compound  symmetry  case  functional  average volume per atom [Å3/atom]  observed
Pb₄SnS₃Se₂  Imm2  -  SevenNet-l3i5 (machine-learned potential)  27.8  -
La2O2Se  P-3m1  -  HSE06  20.6  volume = 20.44 Å³/atom (diffraction)
Rh2PtCu2Al3  Cmm2  -  PBEsol  13.3  -
GaAl2AsSb2  P3m1  -  PBEsol  26.9  -
TiGeSi₂O₈  Immm  -  PBEsol  8.9  -
ordered LiTa₀.₅Nb₀.₅O₃  Amm2  -  revTPSS  14.3  -
SrLaAg₂Ga₂  P3̄m1  -  PBEsol  24.0  -
ScRhAu₂  I4/mmm  -  MS2  16.4  -
hexagonal cadmium telluride  -  4 GPa  Stillinger-Weber (force field)  30.5  CdTe (F-43m) at ambient pressure: volume = 34.01 Å³/atom (diffraction)
TaWMo₄  P3̄m1  -  optB88-vdW  16.2  -
K₂MgSiTe₄  I4̄  -  WC  35.4  -
VIr₂Rh  P4/mmm  -  PBEsol  13.5  -
ordered Ba₀.₅Sr₀.₅Ag₂GeSi  Amm2  -  r2SCAN  21.6  -
SnPb₃STeSe₂  Pmm2  -1% axial strain in the [100] direction  r2SCAN  29.9  -
GaSF  P3m1  -  vdW-DF-C09  19.2  -
CdCuOS  P4/nmm  (100) biaxial strain, ε = +0.75%  SevenNet-0 (machine-learned potential)  16.0  -
MnSiO₃ (manganese metasilicate)  R3̄  (0001) biaxial strain, ε = +1.6%  MACE-MPA-0 (machine-learned potential)  10.2  unstrained MnSiO3 (P-1): volume = 11.60 Å³/atom (diffraction)
LaScOs  P4/nmm  -  rSCAN  23.4  -
CdAlAsSe  R3m  -  r2SCAN  25.4  -
Ti₄AgInN₂  P6̄m2  -  PBEsol  13.6  -
Zr4Ta4ZnAu3  I4mm  -  PBEsol  18.5  -
InAl3P3As  P3m1  -  PBEsol  22.3  -
ZnCd₂Se₃  Cc  -  PET-OMat-S (machine-learned potential)  27.6  -
Pt₇Ni  Fm3̄m  (001) biaxial strain, ε = +1%  MACE-MPA-0 (machine-learned potential)  15.3  -
KAsF₆ (potassium hexafluoroarsenate)  R3̄  -1.5% axial strain in the [0001] direction  PET-OMat-S (machine-learned potential)  15.2  unstrained KAsF6 (R-3): volume = 14.17 Å³/atom (291 K, diffraction)
hexagonal lanthanum oxide  -  -1.5% axial strain in the [112̄0] direction  r2SCAN  16.4  unstrained La2O3 (Ia-3): volume = 18.62 Å³/atom (diffraction)
NiCu₂  Cmcm  -  PET-OMat-S (machine-learned potential)  11.4  -
hexagonal Sb₂Te  -  (101̄0) biaxial strain, ε = +0.75%  rVV10  34.0  -
Ac2NOBr  I-4m2  -  PBEsol  24.2  -
Na₃PSe₃S  R3m  -  r2SCAN  23.7  -
MgZrRhZn  F4̄3m  -  LDA  16.1  -
CaAgCuSi₂  F222  -  rev-vdW-DF2  17.8  -